Calculated properties

In3GaAl4O12 (No. 146)
functional: PBEsol
mean atomic volume: 10 Å³/atom

Heusler FeCo2In
functional: PBEsol
unit-cell edge length a: 5.884 Å
experiment: a = 5.716 Å (diffraction)

TiTaSi4 (No. 38), neutral vacancy on the Si sublattice (site 2 of 4), 30-atom simulation cell
functional: rev-vdW-DF2
near-Fermi-level density of states (DOS, window half-width ≈ 0.4 eV): 0.337 states/eV per atom

orthorhombic Ni3Sn2, (100) surface, t_film = 14.1 Å
functional: r2SCAN
remark: doubtful: it includes the strain energy of another functional's geometry
specific surface energy: 1.5 J/m²

TiSiC2 (P3m1), (11-20) surface, 8.1 Å film
functional: PBEsol
E_vac − E_CBM: 3.4 eV

BiP2V3C6, sheet
functional: PBEsol
remark: doubtful
E_vac − E_CBM: 5.7 eV

V2Sn2S6TeSe (P3m1)
functional: LDA
magnetization M: 0.2 μB per atom

wurtzite MgO (No. 186), (10-10) surface, t_film = 14.3 Å
functional: MACE-MPA-0 (machine-learned potential)
specific surface energy: 1.3 J/m²
experiment: MgO (Fm-3m): mean surface energy = 1.2 J/m² (approximate)

beta-Sn-type InSb, neutral vacancy on the In sublattice, supercell size: 32 atoms, chemical potential limit: Sb-rich
functional: PET-OMat-S (machine-learned potential)
formation energy E_f: 0.7 eV

rock-salt ZrC
functional: PBE
near-Fermi-level density of states (DOS, window half-width ≈ 0.4 eV): 0.160 states/eV per atom

Na4MgTe2Cl2 (No. 139)
functional: LDA
direction-averaged optical dielectric constant: 4.678

HfO2, (001)-cut slab, roughly 8 angstroms thick
functional: PBEsol
unit-cell edge length a: 5.078 Å
b-axis lattice constant: 5.157 Å
mean distance to the closest neighbouring atom: 1.987 Å
separation of the outermost nuclei along the surface normal: 7.191 Å

Ru2CoPtAl4 (No. 123)
functional: PET-OMat-S (machine-learned potential)
remark: without LO-TO splitting
top zone-centre optical mode: 385 cm⁻¹

In3P2As (No. 156), (11-20) surface, t_film = 8.4 Å
functional: RPBE
E_vac − E_CBM: 3.8 eV

AlGaN2 (No. 115), (100) surface, t_film = 4.7 Å
functional: PBE+D3(BJ)
valence band maximum below the vacuum level: 5.3 eV

TiBr2Cl2 (C2)
functional: r2SCAN
remark: doubtful: it includes the strain energy of another functional's geometry
formation enthalpy: -1.6 eV/atom